{"formula": "CdZn3O4", "sg": "Amm2", "xc": "DFT-PBE", "density [g/cm³]": 5.484, "mean distance to the nearest neighbour [Å]": 2.013, "lattice constant a [Å]": 3.349, "lattice constant b [Å]": 8.010, "lattice constant c [Å]": 8.411, "mean distance from the Cd site to its 4 nearest neighbours [Å]": 2.200}
{"formula": "TeMoO₆", "sg": "P4mm", "xc": "SevenNet-l3i5 (machine-learned potential)", "shear modulus (Hill average) [GPa]": 100.0, "Young's modulus (Hill average) [GPa]": 243.8, "elastic constant C11 [GPa]": 292.9, "elastic constant C12 [GPa]": 166.3, "elastic constant C13 [GPa]": 20.00, "elastic constant C33 [GPa]": 315.5}
{"formula": "CrSiO₄", "sg": "Cmmm", "xc": "MACE-MPA-0 (machine-learned potential)", "bulk modulus [GPa]": 231}
{"formula": "ZnS₂O₅", "sg": "Pbcn", "xc": "MACE-MPA-0 (machine-learned potential)", "remark": "doubtful: it relaxed to a cell whose proportions differ from the given one's by over 8%", "volume [Å³/atom]": 13.7}
{"formula": "CdMgCl4", "case": "sheet, +1.6% biaxial strain in its plane", "xc": "PBE+D3(BJ)", "energy relative to the unstrained cell [meV/atom]": 2.420, "mean in-plane stress, positive in tension [N/m]": 0.683}
{"formula": "CrTiHfN₃", "sg": "P3m1", "case": "(0001)-plane biaxial strain: +2%", "xc": "LAK", "remark": "doubtful", "magnetic moment [μB/atom]": 0.30}
{"formula": "Ga₃Al₃P₅As", "sg": "P3m1", "case": "(0001)-plane biaxial strain: +0.5%", "xc": "rSCAN", "electron effective mass [m_e]": 0.32}
{"formula": "ScAlP₂", "sg": "P3m1", "xc": "GW (G₀W₀@PBE)", "computed smallest direct gap [eV]": 2.710}
{"formula": "MnFe₃", "sg": "Pm3̄m", "case": "(001)-plane biaxial strain: +1.5%", "xc": "MACE-MPA-0 (machine-learned potential)", "energy relative to the unstrained cell [meV/atom]": 2.781, "mean in-plane stress, positive in tension [GPa]": 2.585}
{"formula": "Ti3C2Ge", "sg": "P63/mmc", "case": "at 3 GPa", "xc": "DFT-r2SCAN", "density of states within about 0.4 eV of the Fermi level [states/eV per atom]": 0.298}
{"formula": "Bi2RuAlO6", "sg": "P4/mmm", "xc": "SevenNet-l3i5 (machine-learned potential)", "remark": "without LO-TO splitting", "highest zone-center phonon [cm-1]": 772}
{"formula": "K₂ReF₄Cl₂", "sg": "P4/mmm", "case": "6 GPa", "xc": "DFT-r2SCAN", "magnetic moment [μB/atom]": 0.24}
{"formula": "ordered Mg₀.₅Zn₀.₅O", "sg": "Pmn2₁", "case": "(001)-plane biaxial strain: +1.6%", "xc": "DFT-PBE", "static dielectric constant": 8.1}
{"formula": "CuAu-ordered In₀.₅Ga₀.₅Sb", "xc": "DFT (LDA)", "volume [Å³/atom]": 30.7}
{"formula": "In3P2As", "sg": "Imm2", "xc": "GFN1-xTB (tight binding)", "remark": "without LO-TO splitting", "highest zone-center phonon [cm-1]": 340}
{"formula": "Ga2SbCl", "sg": "P-6m2", "xc": "rev-vdW-DF2", "formation energy [eV/atom]": -0.26}
{"formula": "Li2HgSi2O6", "sg": "R-3", "xc": "DFT-PBE", "remark": "doubtful", "lattice constant c [Å]": 17.87}
{"formula": "ZnTe", "sg": "F-43m", "experimental value": "highest zone-centre phonon = 176.8 cm⁻¹ (inelastic neutron scattering at room temperature)", "xc": "DFT-r2SCAN", "remark": "without LO-TO splitting", "highest zone-center phonon [cm-1]": 177}
{"formula": "ordered Na₀.₅Li₀.₅TaO₃", "sg": "R32", "xc": "DFT-PBE", "volume [Å³/atom]": 11.6}
{"formula": "rock-salt PbTe", "sg": "Fm3̄m", "case": "6 GPa", "experimental value": "PbTe (Fm-3m) at ambient pressure: volume = 33.61 Å³/atom (298 K, diffraction)", "xc": "GFN1-xTB (tight binding)", "volume [Å³/atom]": 28.5}
{"formula": "hcp Ag", "experimental value": "a = 2.93, c = 4.79 Å (diffraction); Ag (Fm-3m): density = 10.5 g/cm³ (bulk)", "xc": "DFT-PBEsol", "lattice constant a [Å]": 2.852, "lattice constant c [Å]": 4.740, "density [g/cm³]": 10.73, "mean distance to the nearest neighbour [Å]": 2.852}
{"formula": "NaMgAs", "sg": "P4/nmm", "case": "(001)-plane biaxial strain: -2.25%", "xc": "r²SCAN+rVV10", "computed smallest direct gap [eV]": 1.787}
{"formula": "GaBNP", "sg": "P3m1", "case": "15 GPa", "xc": "PBE0@PBE", "computed band gap [eV]": 2.28}
{"formula": "Pb3HfF10", "sg": "Pmmm", "xc": "BLYP", "computed band gap [eV]": 3.27}
{"formula": "M'-YTaO₄", "case": "(100)-plane biaxial strain: +3%", "xc": "MACE-MPA-0 (machine-learned potential)", "energy relative to the unstrained cell [meV/atom]": 13.77, "mean in-plane stress, positive in tension [GPa]": 5.029}
{"formula": "bcc W", "experimental value": "volume = 15.85 Å³/atom (diffraction)", "xc": "DFT-r2SCAN", "volume [Å³/atom]": 15.7}
{"formula": "hexagonal La₂O₂S", "case": "(0001)-plane biaxial strain: +1.5%", "xc": "GW (G₀W₀@PBE)", "computed smallest direct gap [eV]": 5.357}
{"formula": "LuIn₃", "sg": "Pm3̄m", "xc": "r²SCAN+SOC", "remark": "doubtful", "mean Fermi velocity [10⁵ m/s]": 7.313}
{"formula": "ScAlO₃", "sg": "R32", "case": "(112̄0)-plane biaxial strain: +1.5%", "xc": "DFT-PBE", "computed smallest direct gap [eV]": 4.488}
{"formula": "Mg3Cd3Zn2O8", "sg": "Pmm2", "xc": "DFT-r2SCAN", "lattice constant a [Å]": 3.103, "lattice constant b [Å]": 8.882, "lattice constant c [Å]": 6.344, "density [g/cm³]": 6.352, "mean distance to the nearest neighbour [Å]": 2.125, "shortest distance from Mg to its first shell of neighbours [Å]": 2.078}
{"formula": "K2HgO2", "sg": "I4/mmm", "xc": "DFT-PBEsol", "remark": "doubtful: it includes the strain energy of another functional's geometry", "formation energy [eV/atom]": -1.10}
{"formula": "Mg₈Ni₄B", "sg": "Fd3̄m", "xc": "DFT-PBE", "formation energy [eV/atom]": -0.20}